- RbAg3Se2 (P-3m1): vdW-DF (remark: doubtful: it relaxed to a cell whose proportions differ from the given one's by over 8%) atomic volume 31.7 A^3/atom [measured: RbAg3Se2 (C2/m): volume 24.75 Å³/atom (diffraction)]
- MgYPdAu(110) surface (F-43m), slab thickness = 9.6 Å: r²SCAN vacuum work function 3.30 eV
- In3GaSeS3 (Pm), V_{In}⁰ defect (next to 1 In, 2 S and 1 Se), simulation box of 32 atoms: DD-RSH-CAM computed largest gap near E_F 1.308 eV, computed energy gap between occupied and unoccupied states 1.308 eV, total spin moment per cell 1 μ_B, largest on-site spin moment 0.465 μ_B
- 2H-barium nickelate (P6_3/mmc), Se_{Ni} defect, 1 in every 6 substituted: SCAN+rVV10 total spin moment per cell 2 μ_B, largest on-site spin moment 0.846 μ_B
- Cr3Si-type Mo3Al: v2-sregTM electronic density of states near the Fermi level (within about 0.4 eV) 0.446 states/eV per atom
- NaMn3O6(010) surface (C2/m), slab thickness = 12.6 Å: HSE06 largest on-site spin moment 3.333 μ_B
- Zn6Cd2SeTe7 (Pmm2): r²SCAN m_h* (harmonic average over directions) 0.238 m0, median photon energy of the optical transitions 4.819 eV, excess enthalpy over a mechanical mixture of Pmm2 Zn8SeTe7 and Pmm2 Cd8SeTe7 26.40 meV/atom
- Y2Sc3In2N7 (R3m), Zr_{Sc} defect (site 3 of 3), 1 in every 9 substituted: r²SCAN+SOC (remark: doubtful: it includes the strain energy of another functional's geometry) energy of substitution 0.23 eV
- PdTl2Cl6 (Fm-3m), (111) surface, 11.2 Å film: PBEsol surface energy σ 0.07 J m-2
- TiW2 (I4/mmm), W_{Ti}⁰ defect, simulation box of 27 atoms: HSE06 electronic density of states near the Fermi level (within about 0.4 eV) 0.743 states/eV per atom
- Rh2Ni3 (R-3m), (0001) surface, 10.3 Å film: r²SCAN ⟨d_NN⟩ 2.567 Å, film thickness t from the outermost nuclear positions 8.361 Å, min. internuclear distance 2.562 Å
- Sn2Ge2STe3 (Pm), V_{Sn}⁰ defect (2-fold site), supercell size: 32 atoms, reference: pure elements: rVV10 ΔE_f 1.26 eV